Crystal & Space group & Case & Theory & Remark & Result & experimental value \\
\hline
Al1 B1 N2 & R3m & -1.6% biaxial strain in the (0001) plane & r2SCAN & - & calculated smallest direct gap 4.437 eV & - \\
F4 K2 Mg1 & I4/mmm & - & PBEsol & - & calculated smallest direct gap 6.757 eV & - \\
K & Im-3m & - & PBEsol & - & density of states within about 0.2 eV of the Fermi level 0.750 states/eV per atom; mean Fermi velocity 8.130 10⁵ m/s; shear modulus (Hill average) 1.29 GPa; Young's modulus (Hill average) 3.46 GPa; elastic constant C11 4.20 GPa; elastic constant C12 3.51 GPa & shear modulus = 1.3 GPa (bcc), Young's modulus = 3.5 GPa (bcc, 83 K), C11 = 3.7 GPa (bcc, single crystal, 298 K), C12 = 3.15 GPa (bcc, single crystal, 295 K, adiabatic) \\
rock-salt CsCl & Fm-3m & - & PBEsol & without LO-TO splitting & highest zone-center phonon frequency 98 cm⁻¹ & CsCl (Pm-3m): highest zone-centre phonon = 101 cm⁻¹ (film, far-infrared transmission) \\
Al1 La1 Si1 & P-6m2 & - & r2SCAN & - & resistivity at 300 K 35.7 μΩ cm & - \\
gallium monoarsenide & - & +1.2% biaxial strain in the (001) plane & r2SCAN & - & volume 23.2 Å³ per atom & unstrained GaAs (F-43m): volume = 22.59 Å³/atom (diffraction) \\
alpha-ditantalum carbide & P-3m1 & - & r2SCAN & - & resistivity at 300 K 14.0 μΩ cm & resistivity = 49 μΩ cm (293 K) \\
Ir3 Si1 & Pm-3m & - & revPBE & - & density of states within about 0.2 eV of the Fermi level 0.933 states/eV per atom; mean Fermi velocity 2.956 10⁵ m/s & - \\
Cu1 Lu1 S2 & P3m1 & - & PET-MAD-S 1.6 (machine-learned potential) & - & formation energy -1.59 eV per atom & - \\
Ag1 La1 Sb2 & P4/nmm & - & PBEsol & - & shear modulus (Hill average) 35.68 GPa; Young's modulus (Hill average) 91.61 GPa; elastic constant C11 120.8 GPa; elastic constant C12 57.18 GPa; elastic constant C13 53.36 GPa; elastic constant C33 81.09 GPa & - \\
rhombohedral lanthanum oxide fluoride & R-3m & - & PET-OMAD-S (machine-learned potential) & - & shear modulus (Hill average) 81.04 GPa; Young's modulus (Hill average) 195.4 GPa; elastic constant C11 274.3 GPa; elastic constant C12 8.54 GPa; elastic constant C13 72.15 GPa; elastic constant C33 153.3 GPa & - \\
ordered ZnSe0.5Te0.5 & P-4m2 & +2% uniaxial strain along [001] & PBE0 & - & calculated band gap 2.34 eV & unstrained ZnSe0.5Te0.5 (alloy, F-43m): band gap = 2.12 eV \\
LiZnN & F-43m & +3% biaxial strain in the (111) plane & PET-OMAD-S+D3(BJ) (machine-learned potential) & - & energy relative to the unstrained cell 13.24 meV/atom; mean in-plane stress, positive in tension 7.334 GPa & - \\
cubic cadmium difluoride & - & -2% uniaxial strain along [001] & HSE06@PBE & - & calculated smallest direct gap 5.631 eV & unstrained CdF2 (Fm-3m): smallest direct gap = 8.7 eV \\
double perovskite Cs2AgInBr6 & Fm-3m & on the lattice of Cs2AgBiBr6 & PET-OMAD-S (machine-learned potential) & - & shear modulus (Hill average) 7.41 GPa; Young's modulus (Hill average) 19.61 GPa; elastic constant C11 25.72 GPa; elastic constant C12 14.94 GPa; elastic constant C44 9.17 GPa; Poisson's ratio (Hill average) 0.324 & - \\
Ti2InC & P63/mmc & at 7.5 GPa & PBE+SOC & - & calculated band gap 0.00 eV & Ti2InC (P63/mmc) at ambient pressure: band gap = 0 eV (a metal, no gap) \\
RbInSe2 & R-3m & - & PBEsol & doubtful & static dielectric constant 14.5 & - \\
2H-LiNbS2 & - & -1.5% uniaxial strain along [0001] & HSE06 & - & calculated smallest direct gap 2.156 eV & - \\
breithauptite (nickel monoantimonide) & P6_3/mmc & - & PBEsol & - & volume 16.8 Å³ per atom & volume = 17.28 Å³/atom (diffraction) \\
Ta3HfC4 & Pm-3m & - & r2SCAN & - & Poisson's ratio (Hill average) 0.199; longitudinal speed of sound in a polycrystal 6.730 km/s; transverse speed of sound in a polycrystal 4.124 km/s; elastic Debye temperature 602.4 K & - \\
tetragonal BaNi2As2 & - & - & PBEsol & - & density of states within about 0.2 eV of the Fermi level 0.759 states/eV per atom; Drude plasma energy (mean over directions) 4.621 eV; Drude plasma energy (in the basal plane) 5.125 eV; Drude plasma energy (along c) 3.396 eV; resistivity times mean free path, ρλ (mean over directions) 11.07 10⁻¹⁶ Ω m²; resistivity times mean free path, ρλ (in the basal plane) 8.824 10⁻¹⁶ Ω m² & plasma energy = 4.33 eV (single crystal, in the basal plane, 300 K, reflectance), plasma energy = 4.67 eV (single crystal, in the basal plane, 300 K, reflectance), plasma energy = 4.33 eV (roughly, in the basal plane, from the sum rule up to 7,500 cm⁻¹, at 300 K, by optical reflectance, on a single crystal) \\
ordered AlP0.5As0.5 & P3m1 & +2.4% biaxial strain in the (11-20) plane, other dimensions held & PBEsol & - & mean distance to the nearest neighbour 2.433 Å; shortest distance from P to its first shell of neighbours 2.423 Å; longest distance from P to its first shell of neighbours 2.440 Å & - \\
Al2 O7 Rb2 Sb2 & P-3m1 & on the lattice of K2Sb2Al2O7 & PBEsol & - & mean electron effective mass 0.68 electron masses & - \\
Cu1 Ir1 & P4/mmm & - & optB86b-vdW & - & bulk modulus 239 GPa & - \\